Simulation summary

Compound & Symmetry & System & Method & Remark & Result & measured \\
\hline
Ti2VSnSe8 & P-3m1 & - & PBE+D3(BJ) & - & density of states within about 0.4 eV of the Fermi level 0.420 states/eV per atom; spin polarisation near the Fermi level 33.30 %; largest spin moment on one atom 1.231 μB & - \\
monoclinic Cu$_2$GeS$_3$ & - & +1% biaxial strain in the (001) plane & GGA-PBEsol & doubtful: the gap is so narrow that the bands may be crossed or inverted & computed band gap 0.1 eV & unstrained Cu2GeS3 (Cc): band gap 1.65 eV (powder, 295 K, quantum-efficiency edge) \\